Calculated properties

Within r2SCAN meta-GGA, Pd on the Cu site (8-fold site) in Sr5Cu3 (Fmmm, no. 69) (1 out of 12) is found to have a unit cell dimension a of 11.47 Å, a lattice constant b of 11.47 Å, a c of 15.94 Å, an average nearest-neighbor distance at the 8-coordinate dopant site of 3.389 Å and a lattice volume change on a per-atom basis of -0.803 %.
Hg substituting for Al (site 1 of 2) in GaAl4N2P3 (I-4m2) (1 in 20) was studied in r2SCAN meta-GGA, where its unit cell dimension a equals 3.571 Å, its c equals 25.04 Å, its average nearest-neighbor distance at the 2-coordinate dopant site equals 2.447 Å and its lattice volume change on a per-atom basis equals 1.328 %.
Nb2VC2 (C2/m) was studied in r2SCAN meta-GGA, where its unit cell dimension a equals 9.780 Å, its lattice constant b equals 4.513 Å, its c equals 6.031 Å, its crystallographic density Dx equals 7.091 g/cc, its mean nearest-neighbour distance equals 2.048 Å and its conventional unit cell angle β equals 113.4 °.
Within r2SCAN meta-GGA, Hf6Ta4Ga5Ge (Amm2) (far pair) is found to have a unit cell dimension a of 10.85 Å, a lattice constant b of 13.63 Å, a c of 7.881 Å and a closest separation of the Ge atom pair of 5.424 Å.
Within r2SCAN meta-GGA, Ge on the As site in Ni5SiAs (P4/mmm, no. 123) (1 out of 4) is found to have a unit cell dimension a of 3.580 Å, a c of 6.312 Å, an average nearest-neighbor distance at the 8-coordinate dopant site of 2.351 Å and a lattice volume change on a per-atom basis of -0.122 %.
Within rVV10, C3N (Cmmm, no. 65) is found to have a unit cell dimension a of 4.280 Å and a lattice constant b of 7.401 Å.
Within r2SCAN meta-GGA, Pb on the Si site in L21 ZrFe2Si (1 out of 8) is found to have a unit cell dimension a of 5.943 Å, an average nearest-neighbor distance at the 8-coordinate dopant site of 2.662 Å and a lattice volume change on a per-atom basis of 2.684 %.
Within r2SCAN meta-GGA, a sheet of VSe2H is found to have a unit cell dimension a of 3.253 Å and a thickness excluding van der Waals radii of 3.353 Å.
Within r2SCAN meta-GGA, Fe on the Ta site in Ba2LaTaO6 (R-3, no. 148) (1 out of 4) is found to have a unit cell dimension a of 6.094 Å, a c of 14.77 Å, an average nearest-neighbor distance at the 6-coordinate dopant site of 1.892 Å and a lattice volume change on a per-atom basis of -2.264 %.
Mg substituting for Bi in HfZrBi (Pnma) (1 in 8) was studied in r2SCAN meta-GGA, where its unit cell dimension a equals 7.636 Å, its lattice constant b equals 3.864 Å, its c equals 9.533 Å, its average nearest-neighbor distance at the 9-coordinate dopant site equals 3.034 Å and its lattice volume change on a per-atom basis equals -0.276 %.
Within DFT (PBEsol), Fe on the Mn site in dicesium manganese tetrachloride (C2/m, no. 12) (1 out of 4) is found to have a unit cell dimension a of 7.127 Å, a lattice constant b of 7.126 Å, a c of 9.035 Å, an average nearest-neighbor distance at the 6-coordinate dopant site of 2.470 Å and a lattice volume change on a per-atom basis of -0.658 %.
Rb2Pt3S4 (Fmmm, no. 69) was studied in r2SCAN meta-GGA, where its unit cell dimension a equals 6.406 Å, its lattice constant b equals 10.92 Å and its c equals 13.08 Å. When Rb2Pt3S4 (Fmmm) is measured, a = 6.39, b = 10.84, c = 13.3 Å (diffraction, on the paper's own axes).